TiS3 (Cmcm), sheet, 2 layers
functional: HSE06+D3
theoretical direct gap E$_g$,dir: 1.045 eV
m$_h$* (harmonic average over directions): 0.439 m₀
lab value: TiS3 (P21/m): optical gap 1.07 eV (at an unstated temperature, from the photocurrent's spectrum, on interconnected ribbons)

trirutile-type MgBi$_2$O$_6$ (001), 19.6 Å thick film
functional: r2SCAN
theoretical direct gap E$_g$,dir: 0.374 eV
lab value: MgBi2O6 (P42/mnm): band gap 1.8 eV (approximate, n-type conducting)

RbLiBr2 (Immm), (100) surface, 4.3 Å film
functional: HISS
theoretical direct gap E$_g$,dir: 5.969 eV

HfSn$_4$S$_9$Se (Cm), 2D sheet, 2-layer
functional: SG4
theoretical direct gap E$_g$,dir: 0.959 eV

HgZn4STe4 (R3m), (11-20) surface, 6.4 Å film
functional: HISS+SOC
theoretical direct gap E$_g$,dir: 2.513 eV

PtBiSb (001) (P2$_1$3), 6.6 Å thick film
functional: HSE06
theoretical direct gap E$_g$,dir: 0.436 eV

Ca2CdO3 (P-3m1)
functional: HSEsol
theoretical direct gap E$_g$,dir: 4.033 eV

BaSr$_4$O$_5$ (010) (C2/m), 3.7 Å thick film
functional: HISS
theoretical direct gap E$_g$,dir: 3.501 eV

trilithium niobate (Li$_3$NbO$_4$) (I4/mmm), (100)-oriented surface, 8.2 Å thick film
functional: HSE06
theoretical direct gap E$_g$,dir: 4.608 eV

SrTe$_2$ (I4/mcm)
functional: HSE06
theoretical direct gap E$_g$,dir: 2.083 eV

RbKZn$_2$P$_2$ (11-20) (P-3m1), 8.1 Å thick film
functional: LDA
theoretical direct gap E$_g$,dir: 1.304 eV

matlockite-type BaFI (100) (P4/nmm), 4.6 Å thick film
functional: r2SCAN
theoretical direct gap E$_g$,dir: 4.765 eV

Sn$_2$Ge$_3$C (100) (Imm2), 7.8 Å thick film
functional: HISS
theoretical direct gap E$_g$,dir: 0.797 eV

CaMg$_2$S$_3$ (010) (Immm), 8.1 Å thick film
functional: HISS
theoretical direct gap E$_g$,dir: 4.629 eV

RuBiSb (010) (P2$_1$/c), 6.8 Å thick film
functional: r2SCAN+rVV10
remark: doubtful: the gap is so narrow that the bands may be crossed or inverted
theoretical direct gap E$_g$,dir: 0.073 eV

lutetium lithium fluoride (LiLuF$_4$) (I4$_1$/a), (101)-oriented surface, 9.2 Å thick film
functional: HISS+SOC
theoretical direct gap E$_g$,dir: 9.428 eV
lab value: bulk LiLuF4 (scheelite, I41/a): band gap 10.4 eV (single crystal)

Hf$_2$N$_2$Se (11-20) (P6$_3$/mmc), 3.6 Å thick film
functional: HSE06
theoretical direct gap E$_g$,dir: 2.180 eV

CaInO$_2$Cl (100) (C2/m), 10.8 Å thick film
functional: HISS
theoretical direct gap E$_g$,dir: 4.069 eV

Gd2S3-type Sc2O3 (Pnma)
functional: PBEsol
theoretical direct gap E$_g$,dir: 2.296 eV
lab value: Sc2O3 (Ia-3): band gap 5.9 eV (single crystal)

CsRbCaCl$_4$, (100) surface slab, about 8 Å thick, with barium in place of the outermost calcium
functional: r2SCAN
theoretical direct gap E$_g$,dir: 5.234 eV

Sr2TiO3F2 (P4/nmm), (100) surface, 5.6 Å film
functional: HSE06
theoretical direct gap E$_g$,dir: 4.755 eV

Ga$_4$BP$_5$ (11-20) (R3m), 7.4 Å thick film
functional: HISS
theoretical direct gap E$_g$,dir: 2.208 eV

wurtzite gallium monophosphide (P6$_3$mc)
functional: HSE06@PBE
theoretical direct gap E$_g$,dir: 2.145 eV
lab value: GaP (P63mc): band gap 2.19 eV (nanostructure, film, 10 K, photoluminescence excitation)

InAl$_4$P$_4$As (R3m)
functional: HLE16
theoretical direct gap E$_g$,dir: 2.538 eV

In$_5$N$_2$PAs$_2$ (11-20) (R3m), 5.9 Å thick film
functional: r2SCAN+SOC
theoretical direct gap E$_g$,dir: 0.710 eV

chromium disulfide (CrS$_2$) (R3m), 2D sheet, 3-layer
functional: HSE06+D3
theoretical direct gap E$_g$,dir: 1.408 eV

TiMnCoGe (F-43m)
functional: rev-vdW-DF2
remark: doubtful: the gap is so narrow that the bands may be crossed or inverted
theoretical direct gap E$_g$,dir: 0.108 eV

Ag$_4$TeO$_5$ (001) (I4/m), 7.8 Å thick film
functional: HSE06
theoretical direct gap E$_g$,dir: 1.574 eV

BaCaZnAs$_2$ (Cmc2$_1$)
functional: HSEsol
theoretical direct gap E$_g$,dir: 1.172 eV

TiMoS$_4$ (Cm), 2D sheet, 2-layer
functional: BEEF-vdW
theoretical direct gap E$_g$,dir: 0.159 eV

LaAlWO$_6$ (11-20) (P312), 10.1 Å thick film
functional: HSE06
theoretical direct gap E$_g$,dir: 4.376 eV

Mg2HgZn2Se5 (R3m)
functional: HSE03
theoretical direct gap E$_g$,dir: 1.308 eV
m$_h$* (harmonic average over directions): 0.354 m₀